As1 Ho1 Pt1 (P6_3/mmc) | r2SCAN meta-GGA | resistivity ρa at room temperature 49 μΩ·cm | resistivity ρc at room temperature 38 μΩ·cm
Si1 Te1 Zr1 (P4/nmm) | PBEsol + SOC | resistivity ρa at room temperature 23 μΩ·cm | resistivity ρc at room temperature 93 μΩ·cm
As3 Se2 (R-3m) | r2SCAN meta-GGA | resistivity ρa at room temperature 57 μΩ·cm | resistivity ρc at room temperature 110 μΩ·cm
Ti4MoIr3 (I4/mmm) | PBEsol + SOC | resistivity ρa at room temperature 33 μΩ·cm | resistivity ρc at room temperature 66 μΩ·cm
La2 Pd9 Zr1 (P4/mmm) | r2SCAN meta-GGA | resistivity ρa at room temperature 10 μΩ·cm | resistivity ρc at room temperature 9.7 μΩ·cm
Hf2 Ir1 V3 (R-3m) | PBEsol + SOC | resistivity ρa at room temperature 25 μΩ·cm | resistivity ρc at room temperature 21 μΩ·cm
CuAl2-type Ta2Ni | r2SCAN meta-GGA | resistivity ρa at room temperature 48 μΩ·cm | resistivity ρc at room temperature 31 μΩ·cm
Cu1 Sb3 Zr2 (P-4m2) | r2SCAN meta-GGA | resistivity ρa at room temperature 29 μΩ·cm | resistivity ρc at room temperature 140 μΩ·cm
Rh4 Zr3 (R-3) | r2SCAN meta-GGA | resistivity ρa at room temperature 140 μΩ·cm | resistivity ρc at room temperature 120 μΩ·cm
Ba5Al5Sn (P-6m2) | PBEsol + SOC | resistivity ρa at room temperature 88 μΩ·cm | resistivity ρc at room temperature 83 μΩ·cm
orthorhombic MnCoSi (Pnma) | DFT (PBEsol) | resistivity ρa at room temperature 71 μΩ·cm | b-axis resistivity at room temperature 46 μΩ·cm | resistivity ρc at room temperature 55 μΩ·cm
NiAs-type MnSb (P63/mmc) | DFT (PBEsol) | resistivity ρa at room temperature 24 μΩ·cm | resistivity ρc at room temperature 18 μΩ·cm; vs lab value: MnSb (P63/mmc): resistivity = 93 μΩ cm (film, 16 nm, 295 K, Hall bar), resistivity = 100 μΩ cm (film, 75 nm, 295 K, Hall bar)
Al1 Cu6 Ge1 (Pmm2) | r2SCAN meta-GGA | resistivity ρa at room temperature 4.7 μΩ·cm | b-axis resistivity at room temperature 7.3 μΩ·cm | resistivity ρc at room temperature 8.2 μΩ·cm
Hf3 Se2 (I4/mmm) | PBEsol + SOC | resistivity ρa at room temperature 22 μΩ·cm | resistivity ρc at room temperature 110 μΩ·cm
Bi2 Sb1 Te1 (R-3m) | PBEsol + SOC | resistivity ρa at room temperature 22 μΩ·cm | resistivity ρc at room temperature 20 μΩ·cm
ζ′-Au5Sn | PBEsol + SOC | resistivity ρa at room temperature 16 μΩ·cm | resistivity ρc at room temperature 19 μΩ·cm
Co1 Pd8 (I4/mmm) | DFT (PBEsol) | resistivity ρa at room temperature 5.7 μΩ·cm | resistivity ρc at room temperature 5.0 μΩ·cm
SnTa3S6 (P63/mcm) | r2SCAN meta-GGA | resistivity ρa at room temperature 49 μΩ·cm | resistivity ρc at room temperature 1000 μΩ·cm
YRhGa (Pnma) | r2SCAN meta-GGA | resistivity ρa at room temperature 44 μΩ·cm | b-axis resistivity at room temperature 29 μΩ·cm | resistivity ρc at room temperature 180 μΩ·cm
Ta2Co (I4/mcm) | PBEsol + SOC | resistivity ρa at room temperature 51 μΩ·cm | resistivity ρc at room temperature 53 μΩ·cm
As1 Sc5 Se4 (Immm) | r2SCAN meta-GGA | resistivity ρa at room temperature 37 μΩ·cm | b-axis resistivity at room temperature 37 μΩ·cm | resistivity ρc at room temperature 35 μΩ·cm
Ga3 Si1 Y2 (Pmm2) | r2SCAN meta-GGA | resistivity ρa at room temperature 54 μΩ·cm | b-axis resistivity at room temperature 27 μΩ·cm | resistivity ρc at room temperature 32 μΩ·cm
TaW (Imma) | PBEsol + SOC | resistivity ρa at room temperature 6.3 μΩ·cm | b-axis resistivity at room temperature 7.3 μΩ·cm | resistivity ρc at room temperature 9.2 μΩ·cm
Ca1 Li1 Sn1 (P-6m2) | PBEsol + SOC | resistivity ρa at room temperature 59 μΩ·cm | resistivity ρc at room temperature 65 μΩ·cm